DFT-r2SCAN predicts that lithium gold germanide (LiAuGe) [P63/mmc] has a density of states within about 0.2 eV of the Fermi level of 0.275 states/eV per atom, a shear modulus (Hill average) of 20.74 GPa, a Young's modulus (Hill average) of 56.91 GPa, a Drude plasma energy (mean over directions) of 6.709 eV, a Drude plasma energy (in the basal plane) of 6.032 eV and a Drude plasma energy (along c) of 7.892 eV.
DFT-PBE gives Li3Ga2 [R-3m] a density of states within about 0.2 eV of the Fermi level of 0.181 states/eV per atom, a Drude plasma energy (mean over directions) of 5.719 eV, a Drude plasma energy (in the basal plane) of 5.926 eV, a Drude plasma energy (along c) of 5.282 eV, a resistivity times mean free path, ρλ (mean over directions) of 15.27 10⁻¹⁶ Ω m² and a resistivity times mean free path, ρλ (in the basal plane) of 14.24 10⁻¹⁶ Ω m².
PW91 gives rock-salt InSe a density of states within about 0.2 eV of the Fermi level of 0.484 states/eV per atom and a mean Fermi velocity of 8.637 10⁵ m/s.
DFT-r2SCAN gives rock-salt TiC [Fm-3m] (-1.2% biaxial strain in the (001) plane) a density of states within about 0.2 eV of the Fermi level of 0.129 states/eV per atom, a Drude plasma energy (mean over directions) of 3.816 eV, a Drude plasma energy (in the basal plane) of 3.832 eV, a Drude plasma energy (along c) of 3.785 eV, a resistivity times mean free path, ρλ (mean over directions) of 23.43 10⁻¹⁶ Ω m² and a resistivity times mean free path, ρλ (in the basal plane) of 23.27 10⁻¹⁶ Ω m².
DFT-PBE predicts that hexagonal Ag2O [P-3m1] has a density of states within about 0.2 eV of the Fermi level of 0.661 states/eV per atom and a mean Fermi velocity of 3.449 10⁵ m/s.
DFT-PBE gives Cu (+0.8% biaxial strain parallel to (001)) a density of states within about 0.2 eV of the Fermi level of 0.304 states/eV per atom, a mean Fermi velocity of 10.91 10⁵ m/s, a Drude plasma energy (mean over directions) of 8.949 eV, a Drude plasma energy (in the basal plane) of 8.957 eV, a Drude plasma energy (along c) of 8.932 eV and a resistivity times mean free path, ρλ (mean over directions) of 6.780 10⁻¹⁶ Ω m². Measurements on unstrained Cu (Fm-3m) find a plasma energy of 8.88 eV (Drude fit to measured dielectric function), a plasma energy of 9.04 eV (unscreened Drude value) and a plasma energy of 8.8 eV (Drude fit to optical data).
DFT-r2SCAN predicts that hafnium titanium nitride (HfTiN2) [R-3m] has a density of states within about 0.2 eV of the Fermi level of 0.390 states/eV per atom and a mean Fermi velocity of 6.453 10⁵ m/s.
DFT (LDA) gives titanium molybdenum nitride (TiMoN) [R3m] a density of states within about 0.2 eV of the Fermi level of 0.559 states/eV per atom and a mean Fermi velocity of 3.748 10⁵ m/s.
DFT-r2SCAN predicts that 3R-CaSi2 (P = 1 GPa) has a density of states within about 0.2 eV of the Fermi level of 0.190 states/eV per atom and a mean Fermi velocity of 4.010 10⁵ m/s.
DFT (LDA) gives rock-salt ScS [Fm-3m] a density of states within about 0.2 eV of the Fermi level of 0.492 states/eV per atom, a mean Fermi velocity of 7.621 10⁵ m/s, a shear modulus (Hill average) of 64.45 GPa, a Young's modulus (Hill average) of 163.8 GPa, an elastic constant C11 of 296.6 GPa and an elastic constant C12 of 30.06 GPa.
DFT (LDA) predicts that AlCu [R-3m] has a density of states within about 0.2 eV of the Fermi level of 0.304 states/eV per atom, a mean Fermi velocity of 9.684 10⁵ m/s, a Drude plasma energy (mean over directions) of 8.506 eV, a Drude plasma energy (in the basal plane) of 8.930 eV, a Drude plasma energy (along c) of 7.587 eV and a resistivity times mean free path, ρλ (mean over directions) of 7.333 10⁻¹⁶ Ω m².
DFT-PBE gives hafnium vanadium tungsten carbide (HfVWC2) [R3m] a density of states within about 0.2 eV of the Fermi level of 0.334 states/eV per atom.
vdW-DF-cx gives intermetallic CuIr [P-6m2] a density of states within about 0.2 eV of the Fermi level of 1.158 states/eV per atom, a shear modulus (Hill average) of 91.21 GPa, a Young's modulus (Hill average) of 244.2 GPa, an elastic constant C11 of 456.0 GPa, an elastic constant C12 of 208.1 GPa and an elastic constant C13 of 143.2 GPa.
PW91+SOC predicts that MgCu2-type SrAl2 has a density of states within about 0.2 eV of the Fermi level of 0.510 states/eV per atom.
DFT (LDA) predicts that InVNAs [P3m1] (remark: doubtful) has a density of states within about 0.2 eV of the Fermi level of 0.844 states/eV per atom and a mean Fermi velocity of 3.428 10⁵ m/s.
PW91 predicts that L12 Pt3Y [Pm-3m] has a density of states within about 0.2 eV of the Fermi level of 0.682 states/eV per atom and a mean Fermi velocity of 4.106 10⁵ m/s.